CoC6O2N6H8 (C2/m) | r2SCAN+rVV10 | volume 10.4 Å³/atom [expt.: volume = 10.98 Å³/atom (293 K, diffraction)]
Nb3AlB4 (Pmmm) | DFT (r2SCAN) | volume 11.0 Å³/atom